First-principles data

crystal, symmetry, case, functional, remark, cell volume per atom [Å³ per atom], experiment
BaCdGaGe₂, I4̄m2, -, PBEsol, -, 23.6, -
YGe₃, Pm3̄m, -, PET-OMAD-S (machine-learned potential), -, 19.3, -
ScAuSe₂, R3̄m, -, SevenNet-0 (machine-learned potential), -, 27.5, -
InAl₂P₂Sb, I4̄m2, under 4 GPa, r²SCAN, -, 23.7, -
SC16 GaAs, Pa-3, +3% uniaxial strain along [001], BEEF-vdW, -, 22.8, unstrained GaAs (F-43m): volume = 22.59 Å³/atom (diffraction)
GaAl₂As₂Sb, P3m1, -, LDA, -, 24.2, -
Pt₂Cu₃Ni₃, Fmmm, -, HSEsol, doubtful, 12.4, -
Al₃BP₃As, Pmm2, -1.5% biaxial strain parallel to (001), r²SCAN, -, 18.3, -
MgRu2ZnGa2, P-3m1, -, PBEsol, -, 14.1, -
ordered Sn₀.₅Ge₀.₅, P6̄m2, -, r²SCAN, -, 28.8, -
HfNb₂Mn₃, P4/mmm, -, PET-OMat-S (machine-learned potential), -, 14.9, -
LaCo2Ge2, I4/mmm, -, WC, -, 16.7, -